First-principles data

CS2 (Cmce), at 2 GPa / HSE06+D3 / longest distance from C to its first shell of neighbours: 1.540 Å / change in volume: -22.38 %
V₂Ta₄C₃N₃ (P3m1, no. 156) / PBEsol+DMFT / largest lasting moment of a d shell in the paramagnet: 0.268 μB / largest instantaneous moment of a d shell: 1.754 μB / mass enhancement of the quasiparticles: 1.132
Fe₅B₂Si (I4/mcm, no. 140), [100] axis strained uniaxially by +2.4% / MACE-MPA-0 (machine-learned potential) / energy relative to the unstrained cell: 3.896 meV/atom / uniaxial stress, positive in tension: 5.333 GPa
SiSSe (P2₁/c, no. 14) / rMS-RPBEl (remark: doubtful) / mean electron effective mass: 0.90 electron masses
V2Pd3 (I4/mmm), -3% uniaxial strain along [110] / PBEsol / volume: 13.7 Å³ per atom
MoPtCo (P2₁/m, no. 11) / PBEsol / bulk modulus: 284 GPa
Cu₃BiTe₄ (C2/m, no. 12) / r2SCAN / density of states within about 0.2 eV of the Fermi level: 0.387 states/eV per atom
Ti3PtS8 (P-3m1) / rev-vdW-DF2 / density of states within about 0.4 eV of the Fermi level: 0.263 states/eV per atom
Ni₂AgSn (Ama2, no. 40) / PBEsol / volume: 14.3 Å³ per atom
Hf3PdSi3 (C2/m) / r2SCAN / mean distance from the Hf site to its first shell of neighbours: 2.845 Å
Zr₄TiMg₅ (P4/mmm, no. 123), under biaxial strain of +1% in the (001) plane / r2SCAN / lattice constant a: 3.516 Å / lattice constant c: 17.24 Å / density: 4.162 g/cm³ / mean distance to the nearest neighbour: 3.013 Å / shortest distance from Ti to its first shell of neighbours: 2.941 Å / longest distance from Ti to its first shell of neighbours: 2.941 Å
UAsTe (P4/nmm, no. 129) / HISS / net magnetic moment: 0.71 μB per atom [observed: UAsTe (I4/mmm): saturation moment per atom = 0.43 μB (magnetization)]
CsCl-type RhIn (Pm-3m), +3% biaxial strain in the (001) plane, other dimensions held / r2SCAN / mean distance to the nearest neighbour: 2.835 Å / shortest distance from Rh to its first shell of neighbours: 2.835 Å / longest distance from Rh to its first shell of neighbours: 2.835 Å
InAl₄P₄Sb (R3m, no. 160), under biaxial strain of +2% in the (0001) plane / PET-OMAD-S (machine-learned potential) / energy relative to the unstrained cell: 8.079 meV/atom / mean in-plane stress, positive in tension: 2.726 GPa
CoRhAl (P3m1) / r2SCAN / calculated band gap: 0.00 eV
Mg₄CdHgTe₆ (P1, no. 1) / HSE06 / mean electron effective mass: 0.17 electron masses
Rh₃Co₅ (Pmm2, no. 25) / r2SCAN / net magnetic moment: 1.47 μB per atom
MgB₂GeO₆ (R3̄, no. 148), pressure: 8 GPa / HSE06 / change in volume: -4.390 %
In₂Ga₂STe₃ (P3m1, no. 156) / vdW-DF-cx / mean electron effective mass: 0.08 electron masses
Ba₂PbS₃ (P3̄m1, no. 164) / r2SCAN+D3(BJ) (remark: doubtful) / hole mass (harmonic mean over directions): 0.531 m_e
Mn2ReAl5 (Amm2) / SevenNet-l3i5 (machine-learned potential) / lowest optical phonon at the zone centre (negative if imaginary): 58.83 cm⁻¹
β-trilithium phosphate, [100] axis strained uniaxially by -2% / LDA / volume: 9.1 Å³ per atom [observed: unstrained Li3PO4 (Pmn21): volume = 9.72 Å³/atom (diffraction)]
B2PAs (I-42d) / GFN1-xTB (tight binding) / elastic constant C33: 294.2 GPa / elastic constant C44: 156.2 GPa / Poisson's ratio (Hill average): 0.172 / Vickers hardness (empirical estimate): 19.91 GPa / longitudinal speed of sound in a polycrystal: 8.869 km/s / transverse speed of sound in a polycrystal: 5.581 km/s
TiNi₃ (P6₃/mmc, no. 194) / RPA@r2SCAN / energy relative to the I4/mmm structure: -29.15 meV/atom